HSE06 hybrid DFT gives YP5 (space group P21/m) a bulk modulus K at the HSE06 level of 71 GPa, a HSE06 shear modulus G of 47 GPa and a Young's modulus calculated with HSE06 of 116 GPa.

HSE06+D3 gives Cu2ZnSnS4 (space group I-4) a bulk modulus K at the HSE06 level of 81 GPa, a HSE06 shear modulus G of 31 GPa, a Young's modulus calculated with HSE06 of 83 GPa, an average sound velocity of 2.878 km s⁻¹ and a lowest shear modulus over all planes and directions of 18.0 GPa. Measurements on it find a bulk modulus of 74 GPa (ordered kesterite, 300 K, high-pressure powder XRD).

HSE06 hybrid DFT gives monoclinic Rb₂Cu(SO₄)₂·6H₂O (space group P2₁/c, monoclinic) a bulk modulus K at the HSE06 level of 24 GPa, a HSE06 shear modulus G of 11 GPa and a Young's modulus calculated with HSE06 of 28 GPa.

HSE06 hybrid DFT predicts that rhombohedral Zn₂ScSbO₆ (space group R3, rhombohedral) has a bulk modulus K at the HSE06 level of 188.4 GPa, a HSE06 shear modulus G of 86 GPa and a Young's modulus calculated with HSE06 of 224 GPa.

HSE06+D3 predicts that tetragonal ordered Mg₀.₂₅Cd₀.₅Zn₀.₂₅Te (space group I4̄, tetragonal) has a bulk modulus K at the HSE06 level of 47 GPa, a HSE06 shear modulus G of 16 GPa, a Young's modulus calculated with HSE06 of 42 GPa, an average sound velocity of 1.905 km s⁻¹ and a lowest shear modulus over all planes and directions of 9.1 GPa.

HSE06 hybrid DFT gives chalcopyrite-type zinc tin phosphide a bulk modulus K at the HSE06 level of 72.7 GPa, a HSE06 shear modulus G of 43 GPa and a Young's modulus calculated with HSE06 of 107 GPa. When it is measured, the bulk modulus is 69.4 GPa (chalcopyrite, 298 K).

HSE06 hybrid DFT gives epsilon-Ag₃Sn (space group Pmmn, orthorhombic) a bulk modulus K at the HSE06 level of 81 GPa, a HSE06 shear modulus G of 27 GPa and a Young's modulus calculated with HSE06 of 73 GPa. Measurements on it find a Young's modulus of 78.9 GPa (nanoindentation).

HSE06 hybrid DFT gives orthorhombic Sc₂TiO₅ (space group Cmc2₁, orthorhombic) a bulk modulus K at the HSE06 level of 175.1 GPa, a HSE06 shear modulus G of 74 GPa and a Young's modulus calculated with HSE06 of 195 GPa.

HSE06 hybrid DFT gives tetragonal CuIn₃P₂S₂ (space group P4̄m2, tetragonal) a bulk modulus K at the HSE06 level of 68 GPa, a HSE06 shear modulus G of 31 GPa and a Young's modulus calculated with HSE06 of 80 GPa.

HSE06 hybrid DFT predicts that trigonal CaCd₂Sb₂ (space group P3̄m1, trigonal) has a bulk modulus K at the HSE06 level of 43 GPa, a HSE06 shear modulus G of 24 GPa and a Young's modulus calculated with HSE06 of 60 GPa.

HSE06 hybrid DFT gives orthorhombic RbSc₂F₇ (space group Cmmm, orthorhombic) a bulk modulus K at the HSE06 level of 80 GPa, a HSE06 shear modulus G of 41 GPa and a Young's modulus calculated with HSE06 of 105 GPa.

HSE06 hybrid DFT gives ZnIn2SnSb4 (space group I-42m) a bulk modulus K at the HSE06 level of 45 GPa, a HSE06 shear modulus G of 25 GPa and a Young's modulus calculated with HSE06 of 64 GPa.

HSE06 hybrid DFT predicts that hexagonal Eu₂IrGa₃ (space group P6₃/mmc, hexagonal) has a bulk modulus K at the HSE06 level of 70 GPa, a HSE06 shear modulus G of 47 GPa and a Young's modulus calculated with HSE06 of 115 GPa.

HSE06 hybrid DFT predicts that trigonal Li₂CeAs₂ (space group P3̄m1, trigonal) has a bulk modulus K at the HSE06 level of 53 GPa, a HSE06 shear modulus G of 34 GPa and a Young's modulus calculated with HSE06 of 85 GPa.

HSE06 hybrid DFT gives hexagonal Y2O2S (space group P-3m1) a bulk modulus K at the HSE06 level of 126.2 GPa, a HSE06 shear modulus G of 71 GPa and a Young's modulus calculated with HSE06 of 180 GPa.

HSE06+D3 gives Ag2ZnGeTe4 (space group I-4) a bulk modulus K at the HSE06 level of 52 GPa, a HSE06 shear modulus G of 17 GPa, a Young's modulus calculated with HSE06 of 46 GPa, an average sound velocity of 1.859 km s⁻¹ and a lowest shear modulus over all planes and directions of 9.7 GPa.

HSE06+D3 gives orthorhombic Cs₂Ag₂ZrTe₄ (space group C222, orthorhombic) a bulk modulus K at the HSE06 level of 24 GPa, a HSE06 shear modulus G of 14 GPa, a Young's modulus calculated with HSE06 of 36 GPa, an average sound velocity of 1.73 km s⁻¹ and a lowest shear modulus over all planes and directions of 10.1 GPa.

HSE06 hybrid DFT predicts that tetragonal dizirconium silicide (space group I4/mcm, tetragonal) has a bulk modulus K at the HSE06 level of 136 GPa, a HSE06 shear modulus G of 101 GPa and a Young's modulus calculated with HSE06 of 242 GPa.